First-principles data

When Mg2HfZr3In6 [I4mm] (at 1.5 GPa) is calculated with PET-OMAD-S (machine-learned potential), the average volume per atom is 21 Å³ per atom.

We ran r2SCAN-L on InBi [F-43m] and found that its average volume per atom is 39 Å³ per atom. Experimentally, InBi (P4/nmm) has a volume of 29.88 Å³/atom (diffraction).

We ran PET-OMAD-S (machine-learned potential) on hcp osmium and found that its average volume per atom is 14 Å³ per atom. As measured, Os (P63/mmc) has a volume of 13.99 Å³/atom (diffraction).

We ran DFT (PBEsol) on Mg2PdNi [No. 123] and found that its average volume per atom is 15 Å³ per atom.

When hexagonal diamond elemental silicon [No. 194] (-0.75% biaxial strain in the (0001) plane) is calculated with DFT-LDA, the average volume per atom is 19 Å³ per atom. Experiment gives unstrained Si (Fd-3m) a volume of 20.02 Å³/atom (298 K, diffraction).

We ran r2SCAN meta-GGA on Cs3TaSe2Po2 [Fmm2] and found that its average volume per atom is 47 Å³ per atom.

We ran PET-OMAD-S (machine-learned potential) on ZrAuIn [F-43m] and found that its average volume per atom is 22 Å³ per atom.

When NaHS (sodium bisulfide) [No. 11] is calculated with DFT-LDA, the average volume per atom is 16 Å³ per atom.

When BaHgSe2 [No. 38] (-1% uniaxial strain along [100]) is calculated with r2SCAN+D3(BJ)+SOC, the average volume per atom is 31 Å³ per atom. Experiment gives unstrained BaHgSe2 (Pmc21) a volume of 30.76 Å³/atom (153 K, diffraction).

We ran r2SCAN meta-GGA on cotunnite hafnium dioxide (-2% uniaxial strain along [010]) and found that its average volume per atom is 10 Å³ per atom. In the lab, unstrained HfO2 (P21/c) shows a volume of 11.53 Å³/atom (diffraction).

We ran SevenNet-l3i5 (machine-learned potential) on NiRu2 [No. 164] and found that its average volume per atom is 13 Å³ per atom.

We ran DFT (PBEsol) on CaIn2O4 (calcium indium oxide) [No. 227] (-3.6% biaxial strain in the (001) plane) and found that its average volume per atom is 14 Å³ per atom.